{"compound": "gold monobromide", "system": "2D slab, ε_biax = +1% in plane", "method": "DFT (PBE)", "remark": "without LO-TO splitting", "highest-frequency Γ mode without LO–TO splitting [1/cm]": 233}
{"compound": "W2MoS6", "space_group": "P3m1", "system": "-1.5% biaxial strain in the (0001) plane", "method": "GFN1-xTB (tight binding)", "remark": "doubtful: it relaxed to a cell whose proportions differ from the given one's by over 8%; without LO-TO splitting", "highest-frequency Γ mode without LO–TO splitting [1/cm]": 457}
{"compound": "wurtzite magnesia", "space_group": "No. 186", "system": "-2.4% uniaxial deformation along [1-100]", "method": "DFT (PBE)", "remark": "without LO-TO splitting", "highest-frequency Γ mode without LO–TO splitting [1/cm]": 522, "lab value": "unstrained MgO (rocksalt, Fm-3m): highest zone-centre phonon = 401 cm⁻¹ (powder, IR absorption)"}
{"compound": "monoclinic KH2PO3S", "space_group": "No. 8", "system": "ε_biax = +2% in the (100) plane", "method": "DFT (PBEsol)", "remark": "without LO-TO splitting", "highest-frequency Γ mode without LO–TO splitting [1/cm]": 2309}